Computed values

Task: estimate the PBEsol result for orthorhombic Ge6 Mo1 W2 [C222].
Answer: V/N 14.9 Å³/atom

Q: What does PBEsol give for hexagonal Co1 Ru7 [P$\bar{6}$m2]?
A: The V/N is 13.0 Å³/atom.

Q: What does BEEF-vdW give for gamma-Au$_9$In$_4$ (+1.5% biaxial strain parallel to (001))?
A: The V/N is 20.5 Å³/atom.
Experimentally, unstrained Au9In4 (P-43m) has a volume of 18.34 Å³/atom (diffraction).

Task: estimate the PET-OMAD-S (machine-learned potential) result for orthorhombic S1 Sb1 Sc2 [Pmmn].
Answer: V/N 21.1 Å³/atom

Task: estimate the PBEsol result for orthorhombic Co1 Ir2 Mo1 [Amm2].
Answer: V/N 13.3 Å³/atom

Q: What does BEEF-vdW give for TaNb5C3Se6 [Cm]?
A: The V/N is 18.6 Å³/atom.

Task: estimate the PET-OMat-S (machine-learned potential) result for tetragonal Au2 Cu1 Pb1 Te4 [I$\bar{4}$2m].
Answer: V/N 32.0 Å³/atom

Q: What does r2SCAN give for stannite-type Cu$_2$ZnSnSe$_4$?
A: The V/N is 23.1 Å³/atom.
In the lab, it shows a volume of 22.93 Å³/atom (diffraction).

Q: What does HSE06 give for hexagonal Ge1 Ni2 [P$\bar{6}$2m] (remark: doubtful: it relaxed to a cell whose proportions differ from the given one's by over 8%)?
A: The V/N is 11.7 Å³/atom.

Q: What does PBEsol give for cubic Fe1 K1 O3 [Pm$\bar{3}$m]?
A: The V/N is 10.7 Å³/atom.

Task: estimate the vdW-DF-cx result for orthorhombic B2 Mo1 Nb1 [Amm2].
Answer: V/N 10.8 Å³/atom

Q: What does r2SCAN+D3(BJ) give for triclinic C$_8$H$_8$O$_2$S$_2$ [P$\bar{1}$]?
A: The V/N is 10.1 Å³/atom.
Experiment gives it a volume of 10.90 Å³/atom (293 K, diffraction).

Q: What does MACE-MPA-0 (machine-learned potential) give for trigonal Ge1 O6 Pb1 Se1 [P312]?
A: The V/N is 13.3 Å³/atom.

Task: estimate the MACE-MPA-0 (machine-learned potential) result for monoclinic Pt2 Se5 Te1 Zr1 [Cm].
Answer: V/N 26.6 Å³/atom

Task: estimate the r2SCAN result for Cu6SiO8 [F-43m].
Answer: V/N 14.3 Å³/atom

Q: What does r2SCAN give for Ti8SiGeC4S2 [Imm2] (at 16 GPa)?
A: The V/N is 11.9 Å³/atom.